First-principles data

zirconium trisulfide (P2₁/m, no. 11), Zr-site Rh, 1 in 8 by HSE06 => calculated width of the largest electronic gap close to EF 1.234 eV, calculated E_LUMO − E_HOMO 0.151 eV, net spin magnetisation per cell 1 μ_B, largest atomic spin magnetic moment 0.113 μ_B; vs expt.: undoped ZrS3 (ZrSe3 type, P21/m): optical gap 2.2 eV (optical absorption)
sodium silver fluoride (NaAgF₆) (R-3, no. 148), neutral Na monovacancy, 32-atom cell by HSE06 => calculated width of the largest electronic gap close to EF 2.834 eV, calculated E_LUMO − E_HOMO 0.000 eV, net spin magnetisation per cell 1 μ_B, largest atomic spin magnetic moment 0.131 μ_B
Ga6Al2P3As5 (Pm) by HSE06 => calculated width of the largest electronic gap close to EF 1.938 eV, calculated E_LUMO − E_HOMO 1.938 eV
In₅AlAs₃Sb₃ (Pm, no. 6), In-site Zn (site 4 of 5), 1 in 10 by HSE06 => calculated width of the largest electronic gap close to EF 0.344 eV, calculated E_LUMO − E_HOMO 0.000 eV
rubidium mercury gallium fluoride (RbHgGaF₆) (P312, no. 149), neutral interstitial He, 27-atom cell by PBEsol => calculated width of the largest electronic gap close to EF 3.201 eV, calculated E_LUMO − E_HOMO 3.201 eV
copper zirconium iodide (CuZrI₆) (C2, no. 5), neutral I monovacancy (next to 1 Zr), 32-atom cell by B1WC => calculated width of the largest electronic gap close to EF 1.351 eV, net spin magnetisation per cell 3 μ_B, largest atomic spin magnetic moment 0.335 μ_B
Sr₃AsSb (Pmmn, no. 59), As-site Te, 1 in 6 by HSE06 => calculated width of the largest electronic gap close to EF 1.284 eV, calculated E_LUMO − E_HOMO 0.000 eV, net spin magnetisation per cell 1 μ_B, largest atomic spin magnetic moment 0.011 μ_B
hafnium dioxide (P4₂/nmc, no. 137), Hf-site Cr, 1 in 8 by r2SCAN => calculated width of the largest electronic gap close to EF 2.500 eV, calculated E_LUMO − E_HOMO 2.500 eV; vs expt.: undoped HfO2 (phase not stated): band gap 5.68 eV
copper tin tungsten selenide (Cu₆SnWSe₈) (F-43m, no. 216) by CAM-B3LYP => calculated width of the largest electronic gap close to EF 3.714 eV, calculated E_LUMO − E_HOMO 3.714 eV
ordered MoSe₁.₅Te₀.₅ (R3m, no. 160) by rev-vdW-DF2 => calculated width of the largest electronic gap close to EF 0.659 eV, calculated E_LUMO − E_HOMO 0.659 eV; vs expt.: MoSe1.5Te0.5 (alloy, P63/mmc): optical gap 1.42 eV (1 layer, photoluminescence peak)
Mn₂SCl₂ (C2/m, no. 12) by DD-r²SCANH => calculated width of the largest electronic gap close to EF 4.278 eV, calculated E_LUMO − E_HOMO 4.278 eV, largest atomic spin magnetic moment 4.553 μ_B
barium osmium indium oxide (Ba₂OsInO₆) (Fm-3m, no. 225), Ba-site La, 1 in 8 by HSE06 (remark: not the ground state; doubtful) => calculated width of the largest electronic gap close to EF 1.168 eV
cadmium zinc sulfide (CdZn₂S₃) (P6₃mc, no. 186), Zn-site Al (site 2 of 2), 1 in 16 by vdW-DF2 => calculated width of the largest electronic gap close to EF 1.260 eV, calculated E_LUMO − E_HOMO 0.000 eV
TiSi3O8 (Pmmm) by TPSS => calculated width of the largest electronic gap close to EF 1.164 eV, calculated E_LUMO − E_HOMO 1.164 eV
In5AlAs6 (R3), neutral Cu interstitial, 24-atom cell by HSE06 => calculated width of the largest electronic gap close to EF 0.581 eV, calculated E_LUMO − E_HOMO 0.000 eV
β-Ge3N4 (P63/m), Pt substituting for Ge, 1 in 12 by DD-RSH-CAM => calculated width of the largest electronic gap close to EF 2.510 eV, calculated E_LUMO − E_HOMO 2.510 eV
magnesium zinc sulfide (MgZn₆S₇) (R3m, no. 160) by PBEsol+U => calculated width of the largest electronic gap close to EF 2.528 eV, calculated E_LUMO − E_HOMO 2.528 eV
Sc₂Bi₃SbTe₉ (P1, no. 1), neutral Te monovacancy (site 4 of 9), 30-atom cell by r²SCAN+D3(BJ) => calculated width of the largest electronic gap close to EF 0.523 eV, calculated E_LUMO − E_HOMO 0.523 eV
zinc nitride (ZnN₆) (C2, no. 5), neutral N monovacancy (site 8 of 8), 42-atom cell by SCAN+rVV10 (remark: doubtful) => calculated width of the largest electronic gap close to EF 1.483 eV
LaSAt (R-3m, no. 166), S-site As, 1 in 8 by DSH (remark: doubtful) => calculated width of the largest electronic gap close to EF 1.655 eV
ordered Hg₀.₂₅Zn₀.₇₅S (P-43m, no. 215) by HSE06 => calculated width of the largest electronic gap close to EF 2.369 eV, calculated E_LUMO − E_HOMO 2.369 eV
ordered Sc₀.₃₇₅In₀.₃₇₅Al₀.₂₅N (P3m1, no. 156), neutral Sc on the Al site (site 1 of 2), 32-atom cell by GW (G0W0@r²SCAN) => calculated width of the largest electronic gap close to EF 2.824 eV, calculated E_LUMO − E_HOMO 2.824 eV
scheelite-type scandium vanadate (I4₁/a, no. 88), vanadium-site Li, 1 in 10 by HSE06 => calculated width of the largest electronic gap close to EF 2.832 eV, calculated E_LUMO − E_HOMO 2.832 eV, net spin magnetisation per cell 4 μ_B, largest atomic spin magnetic moment 0.788 μ_B; vs expt.: undoped ScVO4 (I41/amd): optical gap 3.49 eV (77 K, lowest band of the luminescence excitation spectrum)
bridgmanite (magnesium metasilicate), O-site C (4-fold site), 1 in 24 by HSE06 => calculated width of the largest electronic gap close to EF 3.128 eV, calculated E_LUMO − E_HOMO 3.128 eV, net spin magnetisation per cell 2 μ_B, largest atomic spin magnetic moment 1.028 μ_B; vs expt.: undoped MgSiO3 (enstatite, Pbca): band gap 8.8 eV (300 K, normal-incidence specular reflectance)